double perovskite strontium nickel molybdate (I4/m) by PBE0 -> largest atomic moment 1.72 μB, magnetisation 0.00 T, lead of parallel spins over the best other order -15 meV per magnetic atom; vs measured: ordered moment = 1.92 μB (for Ni, 2 K, neutron powder diffraction)
rhombohedral Fe5Zn3 (R-3m) by DFT (r2SCAN) -> shear modulus 47 GPa, Young's modulus 127 GPa
Rb2HgCl2F2 (I4/mmm) by optB86b-vdW -> volume 24.9 Å³/atom
Li8TaNb7O24 (R3), Hf on Nb's site by the study of a defect (r²SCAN, along one configuration coordinate) -> width of the defect's emission band at half its height, at 300 K 0.71 eV, defect's Huang-Rhys factor 23.8
CaTi4Rh5 (P4/mmm) by r²SCAN, from the Fermi surface -> mean plasma frequency 3.01 eV
La2Ti2O7 (Cmc21) by DFT (r2SCAN) -> energy of formation -3.65 eV/atom
hexagonal Fe3GeZr2 (P6_3/mmc), (10-10) surface plane by DFT (r2SCAN) -> surface energy 2.24 J/m2
TcCo2Ga8 (Cmmm) by DFT (r2SCAN) -> volume 16.4 Å³/atom
cubic CaCu3Mn2O12Ru2 (Pn-3) by DFT (r2SCAN) -> volume 9.8 Å³/atom
LiVSiO4 (Cmcm) by r²SCAN+U -> net moment 0.00 μB/atom
GeSiS4 (I-4), Sb on Ge's site by r²SCAN, against HSE06's band edges -> defect's donor level, below the conduction-band bottom 1.75 eV, defect's acceptor level, above the valence-band top 2.11 eV, defect's deepest level, from the nearer band edge 1.75 eV
OsSi2 (Cmce) by hybrid DFT (HSE06) -> theoretical band gap 1.48 eV; vs measured: band gap = 1.4 eV (β-FeSi2 type, orthorhombic, 300 K, indirect)
monoclinic Cs2S3Si (C2/m) by G0W0 from r²SCAN (with r²SCAN's spin-orbit coupling added) -> theoretical least direct gap by G0W0 with spin-orbit coupling 5.29 eV, theoretical excess of the least direct gap over the band gap by G0W0 with spin-orbit coupling 0.03 eV
CGaV2 MAX phase by DFT (r2SCAN) -> density 6.48 g/cm³, energy above competing phases -41 meV/atom, cohesive energy 5.54 eV/atom, states at Fermi level 0.58 per eV per atom; vs measured: density = 6.39 g/cm³ (theoretical density from lattice parameters)
orthorhombic GeHfTe4 (Cmc2_1) by vdW-DF3-opt2 -> energy of formation -0.45 eV/atom
cubic GaIrLi2 (F-43m), (111) surface plane by DFT (r2SCAN) -> surface energy 0.95 J/m2
tetragonal SnTa2W (P4_2/mmc), (102) surface plane by DFT (r2SCAN) -> work function 4.39 eV
monoclinic Cd2Cs2O3 (P2_1/c), neutral vacancy on the cadmium sublattice (VCd), Cd-rich by DFT (r2SCAN) -> defect formation energy 3.56 eV
Hf3BN2 (Immm), interstitial O by DFT (r2SCAN) -> binding energy of one added O atom 1.15 eV, volume that one added O atom takes up 9.0 Å³, change of the cell's net moment with one O atom added 0.00 μB
σ-IrNb2, (001) surface plane by r²SCAN+rVV10 -> work function 4.11 eV
MgZrGa2 (P4/mmm), (311) surface by DFT (r2SCAN) -> work function 3.63 eV
Ag2CuPTe4 (I-4) by r²SCAN+rVV10 -> energy of formation 0.02 eV/atom
ilmenite NiTiO3 (R-3) by r²SCAN+U -> largest atomic moment 1.69 μB, magnetisation 0.00 T, lead of parallel spins over the best other order -2 meV per magnetic atom; vs measured: ordered moment = 2.3 μB (for Ni, neutron diffraction), saturation moment per atom = 0.446 μB (in a saturating field, 1.5 K, pulsed-field magnetisation)
orthorhombic Hf3OZr6 (Cmc2_1), interstitial carbon (C_i) by DFT (r2SCAN) -> binding energy of one added C atom 1.91 eV, volume that one added C atom takes up 6.6 Å³, change of the cell's net moment with one C atom added 0.00 μB
AgCuHgSnS4 (I-4), (103) surface by DFT (r2SCAN) -> surface energy 0.43 J/m2
orthorhombic Pd3Sb3Sr2 (Immm), (116) surface plane by DFT (r2SCAN) -> work function 3.96 eV
Ti3InO (Cmcm) by DFT (r2SCAN) -> shear modulus 65 GPa, Young's modulus 169 GPa
Ag2TeO3 (P21/c), (100) surface by r²SCAN+rVV10 -> semilocal electron affinity 3.16 eV, semilocal ionisation energy 5.25 eV
orthorhombic GaIr2Y2 (Immm) by DFT-PBEsol -> energy of formation -0.85 eV/atom
CaRhAs2 (Pnma) by DFT (r2SCAN) -> density 6.00 g/cm³, energy above competing phases 52 meV/atom, cohesive energy 4.20 eV/atom, states at Fermi level 0.45 per eV per atom
triclinic B4La2O9 (P-1) by an estimate of Ce³⁺'s light (r²SCAN+U ΔSCF and a learned potential's force constants, scaled to measurement) -> estimated energy of Ce³⁺'s 5d-4f emission 3.47 eV
trigonal CuHf6N4 (P-3m1) by DFT (r2SCAN) -> theoretical band gap 0.00 eV